Computed values

- LiBC (#194): HSE06@PBE computed electronic band gap 1.63 eV
- NbCo2Al (#123), cell parameters taken from NbRu2Al: DFT-PBEsol nearest-neighbor distance averaged over all atoms 2.650 Å, mean distance between the cobalt site and the 14 closest atoms 2.829 Å
- HfTaCu2 (#187): r2SCAN+SOC volume 16.0 A^3/atom
- HfSiO4 (I41/amd): DFT-PBEsol volume 10.7 A^3/atom [expt.: volume 10.73 Å³/atom (diffraction)]